DFT results

crystal	space group	case	experimental value	theory	result
Be5O4Te	C2221	-	-	DFT-r2SCAN	density 3.67 g/cm³; energy above competing phases 244 meV/atom; cohesive energy 5.49 eV/atom; states at Fermi level 0.06 per eV per atom
LaCuSb2	P4/nmm	-	-	DFT-r2SCAN	bulk modulus 70 GPa
CuNbS3	Pnma	(0 0 1) face	-	DFT-r2SCAN	ionization potential 5.71 eV
Zn4Ta2O9	P-3c1	-	-	DFT-r2SCAN	volume 10.9 Å³ per atom
Sc17SnSe18S18	P-1	-	-	DFT-r2SCAN	net moment 0.00 μB per atom
CaAgP	P63/mmc	(10-11) face	-	DFT-r2SCAN	adsorption energy of whole NH3 in r2SCAN -0.91 eV
IrPd2Al2Pb	P4/nmm	-	-	DFT-r2SCAN	bulk modulus 79 GPa
MgInAl2AsSe4	P1	-	-	r2SCAN+rVV10	shear modulus 21 GPa; Young's modulus 55 GPa
MnCo3B2	Fmm2	(1 1 0) face, slab: large	-	DFT-r2SCAN	adsorption energy of H2O by r2SCAN -0.77 eV; adsorption energy of NH3 by r2SCAN -1.05 eV; adsorption energy of H2O less that of NH3 by r2SCAN 0.28 eV
Sr3As2S6	C2/c	-	-	optB86b-vdW	density 3.57 g/cm³; energy above competing phases 59 meV/atom
Y3NiSn3	C2/m	-	-	DFT-r2SCAN	energy of the cheapest swap of two unlike atoms 1.65 eV
Nb2O5	P41212	-	Nb2O5 (C2/c): volume = 11.91 Å³/atom (diffraction)	DFT-r2SCAN	volume 14.0 Å³ per atom
La2Ti2Si2O11	P21/c	-	-	DFT-r2SCAN	energy of formation -3.38 eV per atom
Ni4Pd	Immm	-	-	DFT-r2SCAN	density 9.84 g/cm³; energy above competing phases 42 meV/atom; cohesive energy 4.51 eV/atom; states at Fermi level 1.20 per eV per atom
ThCo3	R-3m	-	-	DFT-r2SCAN	mean surface energy of the equilibrium shape 1.56 J/m²; share of the equilibrium shape on its main form of face 22 %; flatness of the equilibrium shape 1.2; elongation of the equilibrium shape 1; sphericity of the equilibrium shape 0.95; formation energy of a 5 nm particle 0.142 eV per atom
SrCaHf2O6	Pmc21	-	-	r2SCAN+rVV10	energy of formation -3.70 eV per atom